Simulation summary

formula  space group  functional  result  expt.
orthorhombic Sc3ReC4  Immm, orthorhombic  DFT (r2SCAN)  formation energy -0.53 eV per atom  -
rhombohedral Dy2S3 (dysprosium(III) sulfide)  R32, rhombohedral  DFT (r2SCAN)  formation energy -2.31 eV per atom  -
FeVN2  P63/mmc  DFT (r2SCAN)  shear modulus 172 GPa; Young's modulus 403 GPa  -
orthorhombic Be2SiON2  Cmc21, orthorhombic  DFT (r2SCAN)  volume 7.9 Å³ per atom  -
hexagonal BaGe2 (barium digermanide)  P6/mmm, hexagonal  DFT (r2SCAN)  density 5.52 g/cm³; cohesive energy 3.80 eV/atom; states at Fermi level 0.47 per eV per atom  BaGe2 (orthorhombic BaSi2 type, Pnma): density 5.14 g/cm³
TaFeAs4  Cm  DFT-PBE  volume 17.0 Å³ per atom  -
tetragonal RbTl4Cl5  P4/m, tetragonal  r²SCAN+rVV10  volume 27.7 Å³ per atom  -
CsMoO2F3  Imma  DFT-PBE  volume 19.8 Å³ per atom  volume 17.89 Å³/atom (diffraction)